First-principles data

CdMnSSe (No. 160) by DFT-PBE (remark: not the ground state) => largest spin moment on one atom 4.266 μB
RuCoNiSi6 (P3m1), +3.6% shear strain between [1-100] and [11-20] by revPBE => density of states within about 0.2 eV of the Fermi level 0.376 states/eV per atom
RbNaPb2Cl6 (P4/mmm), at 6 GPa by DFT (LDA) => volume 27.6 Å³ per atom
ordered InTe$_{0.25}$Se$_{0.5}$S$_{0.25}$ (No. 156) by PBE+D3(BJ) => lowest optical phonon at the zone centre (negative if imaginary) 16.19 cm⁻¹
CoCu$_{3}$ (No. 166), -1.5% equibiaxial strain in (11$\bar{2}$0) by DFT-PBEsol => lattice constant c 24.41 Å, density 9.511 g/cm³, mean distance to the nearest neighbour 2.469 Å, shortest distance from Cu to its first shell of neighbours 2.469 Å, longest distance from Cu to its first shell of neighbours 2.523 Å, strain normal to the (11-20) plane 1.359 %
LiCrSi$_{2}$O$_{6}$ pyroxene (No. 15) by PBE+U => net moment 0.30 μB per atom
cubic LaCoO3 (Pm-3m) by DFT-PBE => net moment 0.27 μB per atom [experiment: LaCoO3 (phase not stated): saturation moment per atom 0.12 μB (10 K, tensile-strained epitaxial film on LSAT(110), magnetization curve)]
Hf3TiO8 (P-4m2) by CHGNet 0.3.0 (machine-learned potential) => volume 11.1 Å³ per atom
ordered Ta$_{2.5}$Nb$_{0.5}$CN$_{2}$ (No. 8) by DFT-PBE => density of states within about 0.4 eV of the Fermi level 0.231 states/eV per atom
Ti3Ni4 (R-3) by DFT-PBE => lattice constant a 11.26 Å, lattice constant c 5.049 Å, density 6.801 g/cm³, mean distance to the nearest neighbour 2.451 Å [experiment: a = 11.24, c = 5.077 Å (diffraction)]
InGa2AlAs4 (P-4m2), -3.6% uniaxial strain along [100] by PW91 (remark: doubtful: the gap is so narrow that the bands may be crossed or inverted) => computed smallest direct gap 0.066 eV
PtFe (Pm-3m) by DFT-PBE (remark: not the ground state) => density of states within about 0.2 eV of the Fermi level 1.357 states/eV per atom, mean Fermi velocity 3.181 10⁵ m/s, spin polarisation near the Fermi level -80.01 %, largest spin moment on one atom 3.041 μB [experiment: PtFe (CuAuI type, P4/mmm): ordered moment 2.8 μB (for Fe, 300 K, ordered, moment parallel to c, neutron diffraction)]
ordered Cd$_{0.8}$Hg$_{0.2}$S$_{0.4}$Te$_{0.6}$ (No. 8), +1% equibiaxial strain in (100) by DFT-PBE => energy relative to the unstrained cell 1.021 meV/atom, mean in-plane stress, positive in tension 0.603 GPa
P4S3Se3 (Cm), -2.4% biaxial strain in the (001) plane by PBE+D3(BJ) => volume 19.1 Å³ per atom
cadmium metastannate (No. 155) by DFT (LDA) => volume 12.6 Å³ per atom
In4AlP5 (R3m), -2% uniaxial strain along [0001] by PET-OMat-S+D3(BJ) (machine-learned potential) => volume 24.2 Å³ per atom